DFT results

NaAg2InCl6 in R3, -4.5% biaxial (0001) strain at constant perpendicular cell length by HISS → calculated direct gap Eg,dir 4.190 eV
AuIrS2 in R-3m by DFT (LDA) → calculated direct gap Eg,dir 1.306 eV
zinc-blende BeS in F-43m, +1% biaxial strain in the (110) plane by DFT-HSE06 → calculated direct gap Eg,dir 6.694 eV
Ca3SeC3 in Cmmm by DFT-r2SCAN → calculated direct gap Eg,dir 0.691 eV
RbNaCu2Se2 in P-3m1 by DFT-HSE06 → calculated direct gap Eg,dir 1.237 eV
ordered Ga0.25Al0.75P0.75As0.25 in Pmm2 by DD-r2SCANH → calculated direct gap Eg,dir 2.451 eV
alpha-SnSe in Pnma, -0.8% uniaxial strain along [100] by rVV10 → calculated direct gap Eg,dir 0.827 eV; vs measured: unstrained SnSe (orthorhombic (GeS-type, Pnma)): smallest direct gap = 1.07 eV (single crystal, 20 K, photoreflectance)
ordered Sc0.5In0.5N in Pmmn, external pressure of 2 GPa by DFT-HSE06 → calculated direct gap Eg,dir 3.204 eV
boron monoselenide in P-3m1, in the BS lattice by PBEsol+D3(BJ) → calculated direct gap Eg,dir 2.961 eV
GaAl2P2Sb in I-4m2, external pressure of 1 GPa by HSE12 → calculated direct gap Eg,dir 1.988 eV
InGa2AlSb4 in I-4, +2% uniaxial strain along [110] by mTASK → calculated direct gap Eg,dir 1.014 eV
BeHgGe2P4 in I-4 by GW (G₀W₀@PBE) → calculated direct gap Eg,dir 1.773 eV